First-principles data

[BEEF-vdW] PdMgAs (F-43m), compare: mixture: energy of formation ΔE_f at the BEEF-vdW level = -0.493 eV atom⁻¹, σ(ΔE_f) over the BEEF-vdW ensemble = 0.126 eV atom⁻¹, uncertainty in the energy above the competing-phase mixture = 33 meV atom⁻¹, fraction of the ensemble in which it is lower in energy than the mixture of competing phases = 10 %
[r2SCAN+rVV10] TlKCl4 (I4_1/a) (remark: without LO-TO splitting): highest-frequency Γ mode without LO–TO splitting = 285 cm-1
[r2SCAN+rVV10] Ag3K2BH4 (P-3): atomic volume = 20.1 A^3/atom
[HSE06] TiCaN2 (P4/nmm): atomic volume = 13.4 A^3/atom [experimental value: TiCaN2 (Pmmn): volume = 13.41 Å³/atom (293 K, diffraction)]
[r2SCAN, for the best-conducting or the mean polarisation] Sn3Pt2NiMg3 (Imm2) (remark: above a zero of ε1 at 2.95 eV that is too damped to count): lowest plasmon energy for the most conductive or the average polarisation = 15.13 eV
[r2SCAN] Heusler Pd2MnAl (Fm-3m): formation energy from the elements = -0.72 eV atom⁻¹
[r2SCAN] InCuGeO4 (R3m): atomic volume = 12.8 A^3/atom
[PBEsol] AcLiSb2Se (P4/nmm): computed energy band gap = 0.00 eV